DFT results

Y6InBN8 [C2/m] by PET-MAD-S 1.6 (machine-learned potential) -> formation enthalpy -1.53 eV/atom
Al3Pt2 [#194] by GGA-PBE -> formation enthalpy -0.84 eV/atom [expt.: Al3Pt2 (P-3m1): formation enthalpy = -475 kJ/mol (quoted from the de Boer and Pretorius compilations)]